Computed values

r2SCAN+rVV10 gives Mn2O3 (manganese(III) oxide) (C2/c, #15) a largest atomic magnetic moment of 3.17 μ_B, a magnetisation μ0M of 0.00 T and a FM stabilisation energy against the most favourable competing order of -57 meV per magnetic atom. Measurements on Mn2O3 (Pbca) find an ordered moment of 3.3 μB (for Mn, 2 K, neutron powder diffraction). r2SCAN meta-GGA gives FeO6SnSr2 (P4/mmm, #123) (remark: the magnetic order is undecided) a largest atomic magnetic moment of 3.16 μ_B, a magnetisation μ0M of 0.00 T, an absolute spin polarisation at the Fermi level of 0.0 % and a FM stabilisation energy against the most favourable competing order of -2 meV per magnetic atom. GGA-PBE gives Al5CrTi2 (I4/mmm, #139) a largest atomic magnetic moment of 2.08 μ_B, a magnetisation μ0M of 0.19 T, an absolute spin polarisation at the Fermi level of 12 % and a FM stabilisation energy against the most favourable competing order of 25 meV per magnetic atom. r2SCAN+rVV10 predicts that K4O14V5 (C2, #5) (remark: the magnetic order is undecided) has a largest atomic magnetic moment of 0.61 μ_B and a magnetisation μ0M of 0.03 T. r2SCAN+rVV10 gives Cl4O4PbU2 (P21/m, #11) (remark: the magnetic order is undecided) a largest atomic magnetic moment of 0.84 μ_B, a magnetisation μ0M of 0.00 T and a FM stabilisation energy against the most favourable competing order of 0.0 meV per magnetic atom. r2SCAN+rVV10 predicts that MnSe4Ti (P2/m, #10) (remark: the magnetic order is undecided) has a largest atomic magnetic moment of 3.25 μ_B, a magnetisation μ0M of 0.27 T, an absolute spin polarisation at the Fermi level of 76 % and a FM stabilisation energy against the most favourable competing order of 2 meV per magnetic atom. r2SCAN+U gives Cr2O6Re (P42/mnm, #136) a largest atomic magnetic moment of 2.44 μ_B, a magnetisation μ0M of 0.88 T and a FM stabilisation energy against the most favourable competing order of 7.1 meV per magnetic atom. In experiments on it, the ordered moment is 1.63 μB (for Cr, 2 K, neutron powder diffraction). GGA-PBE predicts that Fe5Si3 (P63/mcm, #193) has a largest atomic magnetic moment of 1.81 μ_B, a magnetisation μ0M of 0.98 T, an absolute spin polarisation at the Fermi level of 37 % and a FM stabilisation energy against the most favourable competing order of 6 meV per magnetic atom. Measurements on it find an ordered moment of 1.55 μB (Mn5Si3 type, for Fe, other of two inequivalent Fe sites) and a saturation magnetisation of 0.75 T. r2SCAN meta-GGA predicts that BIrNi (Fdd2, #43) (remark: the magnetic order is undecided) has a largest atomic magnetic moment of 0.35 μ_B, a magnetisation μ0M of 0.12 T, an absolute spin polarisation at the Fermi level of 30 % and a FM stabilisation energy against the most favourable competing order of 1 meV per magnetic atom. r2SCAN meta-GGA gives CoLiNa2O4 (P-1, #2) (remark: the magnetic order is undecided) a largest atomic magnetic moment of 1.27 μ_B, a magnetisation μ0M of 0.30 T and a FM stabilisation energy against the most favourable competing order of 0.0 meV per magnetic atom. r2SCAN+rVV10 predicts that FeH(OH)F2·H2O (C2/m, #12) has a largest atomic magnetic moment of 3.96 μ_B, a magnetisation μ0M of 0.00 T and a FM stabilisation energy against the most favourable competing order of -100 meV per magnetic atom. r2SCAN meta-GGA predicts that Co2In6Mg3Rb (P6/mmm, #191) has a largest atomic magnetic moment of 1.10 μ_B, a magnetisation μ0M of 0.00 T, an absolute spin polarisation at the Fermi level of 0.0 % and a FM stabilisation energy against the most favourable competing order of -10 meV per magnetic atom. r2SCAN meta-GGA gives B4EuOs (Cmmm, #65) a largest atomic magnetic moment of 6.39 μ_B, a magnetisation μ0M of 1.16 T, an absolute spin polarisation at the Fermi level of 63 % and a FM stabilisation energy against the most favourable competing order of 13 meV per magnetic atom. r2SCAN meta-GGA predicts that Fe2P3Sc2Ti2 (Amm2, #38) has a largest atomic magnetic moment of 2.25 μ_B, a magnetisation μ0M of 0.00 T, an absolute spin polarisation at the Fermi level of 0.0 % and a FM stabilisation energy against the most favourable competing order of -13 meV per magnetic atom. r2SCAN+U predicts that MnTeO3 (manganese tellurite) (P63mc, #186) has a largest atomic magnetic moment of 4.24 μ_B, a magnetisation μ0M of 0.00 T and a FM stabilisation energy against the most favourable competing order of -38.1 meV per magnetic atom. r2SCAN meta-GGA gives TiMnCo2H (Immm) a largest atomic magnetic moment of 3.30 μ_B, a magnetisation μ0M of 1.31 T, an absolute spin polarisation at the Fermi level of 83 % and a FM stabilisation energy against the most favourable competing order of 82 meV per magnetic atom. r2SCAN meta-GGA predicts that FeMnSi (P-62m, #189) has a largest atomic magnetic moment of 3.16 μ_B, a magnetisation μ0M of 1.60 T, an absolute spin polarisation at the Fermi level of 55 % and a FM stabilisation energy against the most favourable competing order of 74 meV per magnetic atom. r2SCAN meta-GGA gives FeNi4Th (Cmmm, #65) a largest atomic magnetic moment of 2.88 μ_B, a magnetisation μ0M of 0.53 T, an absolute spin polarisation at the Fermi level of 47 % and a FM stabilisation energy against the most favourable competing order of 47 meV per magnetic atom. r2SCAN+rVV10 gives ordered BaMnSb0.5As1.5 (Imm2, #44) a largest atomic magnetic moment of 3.98 μ_B, a magnetisation μ0M of 0.00 T and a FM stabilisation energy against the most favourable competing order of -431 meV per magnetic atom. r2SCAN meta-GGA gives B4HfMn2 (Immm, #71) a largest atomic magnetic moment of 2.45 μ_B, a magnetisation μ0M of 0.87 T, an absolute spin polarisation at the Fermi level of 6 % and a FM stabilisation energy against the most favourable competing order of 15.8 meV per magnetic atom. GGA-PBE gives CrIr5Ru2 (Cmmm, #65) a largest atomic magnetic moment of 1.27 μ_B, a magnetisation μ0M of 0.00 T, an absolute spin polarisation at the Fermi level of 0.0 % and a FM stabilisation energy against the most favourable competing order of -12 meV per magnetic atom. r2SCAN+U predicts that AcBiNi2O6 (R3, #146) has a largest atomic magnetic moment of 1.65 μ_B, a magnetisation μ0M of 0.00 T and a FM stabilisation energy against the most favourable competing order of -76 meV per magnetic atom. r2SCAN+U predicts that Ba4FeO5 (P-4m2, #115) has a largest atomic magnetic moment of 3.36 μ_B, a magnetisation μ0M of 0.00 T and a FM stabilisation energy against the most favourable competing order of -97 meV per magnetic atom. r2SCAN meta-GGA predicts that F8MnSb (P21, #4) (remark: the magnetic order is undecided) has a largest atomic magnetic moment of 3.11 μ_B, a magnetisation μ0M of 0.30 T and a FM stabilisation energy against the most favourable competing order of 0.0 meV per magnetic atom.